Calculated properties

Q: What does r2SCAN give for SmPt2Ge2 (P4/nmm)?
A: The average volume per atom is 18.7 A^3/atom.

When Cu3Fe4O12Tb (Im-3) is measured, the volume is 9.81 Å³/atom (300 K, diffraction).
Task: estimate the r2SCAN+U result for Cu3Fe4O12Tb (Im-3).
Answer: average volume per atom 10.0 A^3/atom

Q: What does r2SCAN give for Hf5Sc5Sn6 (Amm2)?
A: The average volume per atom is 22.2 A^3/atom.

Task: estimate the r2SCAN+rVV10 result for BiInSn3 (Pnma).
Answer: average volume per atom 28.8 A^3/atom

Q: What does r2SCAN give for Rb2Cd2Si2O7 (P-31m)?
A: The average volume per atom is 13.5 A^3/atom.

Task: estimate the r2SCAN result for Y3RuAu2 (P4/mmm).
Answer: average volume per atom 21.9 A^3/atom

Task: estimate the r2SCAN+rVV10 result for Tl2SrSnCl6 (R3).
Answer: average volume per atom 31.4 A^3/atom

As measured, Al7Co6Pr7 (P4/mbm) has a volume of 20.09 Å³/atom (diffraction).
Task: estimate the r2SCAN result for Al7Co6Pr7 (P4/mbm).
Answer: average volume per atom 20.5 A^3/atom

Q: What does r2SCAN+rVV10 give for C15H15AsMoO3Si (P-1)?
A: The average volume per atom is 10.7 A^3/atom.

Q: What does r2SCAN give for Ti2Ni3Pt4 (C2/m)?
A: The average volume per atom is 13.7 A^3/atom.

Q: What does r2SCAN give for Hf3CoGa3Ge2 (P-62m)?
A: The average volume per atom is 16.5 A^3/atom.

Task: estimate the r2SCAN+rVV10 result for K2N3 (Fdd2).
Answer: average volume per atom 33.3 A^3/atom